DFT results

With r2SCAN, we obtain for tetragonal CaCr₄Al₈ (I4/mmm) a volume of 16.6 Å³ per atom.
Calculations on rhombohedral Cu₂Al₃Ge (R3m) with r2SCAN yield a volume of 15.7 Å³ per atom.
Calculations on orthorhombic BaAgBi (Pmmn) with r2SCAN+rVV10 yield a volume of 33.0 Å³ per atom. In the lab, BaAgBi (P63/mmc) shows a volume of 32.39 Å³/atom (diffraction).
With r2SCAN, we obtain for Zr2Ga3 (Immm) (no spin) a volume of 18.4 Å³ per atom. Experimentally, Zr2Ga3 (Fdd2) has a volume of 17.85 Å³/atom (diffraction).
Calculations on perovskite calcium hafnium sulfide with r2SCAN yield a volume of 21.9 Å³ per atom.
With r2SCAN, we obtain for orthorhombic PrNiH₃ (Cmcm) a volume of 10.8 Å³ per atom.
Calculations on TmAlO3 (Pnma) with r2SCAN yield a volume of 9.9 Å³ per atom.
With r2SCAN+rVV10, we obtain for cubic ordered Zr₀.₇₅Ti₀.₂₅As (Pm-3m) a volume of 19.6 Å³ per atom.
With r2SCAN, we obtain for Ta₂AlC MAX phase a volume of 14.3 Å³ per atom.
Calculations on cubic antiperovskite Ba₃SbN (Pm-3m) with PBE yield a volume of 33.8 Å³ per atom.
Calculations on triclinic LiMo₆S₈ (P1) with r2SCAN yield a volume of 18.3 Å³ per atom.
With r2SCAN+rVV10, we obtain for KAuTe (P63/mmc) a volume of 30.3 Å³ per atom. Experiment gives it a volume of 30.36 Å³/atom (diffraction).
With r2SCAN+rVV10, we obtain for orthorhombic NiBi₃ (Pnma) a volume of 26.1 Å³ per atom.
With r2SCAN, we obtain for tetragonal BaPt₃ (I4₁/amd) a volume of 22.2 Å³ per atom.
Calculations on monoclinic InAlO₃ (C2/m) with r2SCAN yield a volume of 11.8 Å³ per atom.
With r2SCAN+rVV10, we obtain for tetragonal BaLa₂O₂F₄ (P4/nmm) a volume of 17.0 Å³ per atom.
With r2SCAN, we obtain for cubic PtCdSi (F-43m) a volume of 18.8 Å³ per atom.
Calculations on triclinic NaSbAsF₇ (P1) with r2SCAN yield a volume of 16.0 Å³ per atom.
Calculations on cubic Dy₃Ni₆Al₂ (Im-3m) with r2SCAN yield a volume of 15.7 Å³ per atom. As measured, Dy3Ni6Al2 (Im-3m) has a volume of 16.12 Å³/atom (diffraction).
Calculations on B1 yttrium monotelluride with r2SCAN+rVV10 yield a volume of 28.9 Å³ per atom. Experimentally, it has a volume of 28.30 Å³/atom (diffraction).
With r2SCAN, we obtain for monoclinic La₂MgZrO₆ (P2₁/c) a volume of 13.3 Å³ per atom.
With r2SCAN, we obtain for NaB2AsO6 (Fdd2) a volume of 10.7 Å³ per atom.
With PBEsol, we obtain for rhombohedral Rh₈Cu₃Sn₆ (R-3) a volume of 15.7 Å³ per atom.
Calculations on monoclinic ditellurium iodide (P2₁/m) with r2SCAN+rVV10 yield a volume of 36.7 Å³ per atom. In experiments on Te2I (Pnma), the volume is 35.98 Å³/atom (diffraction).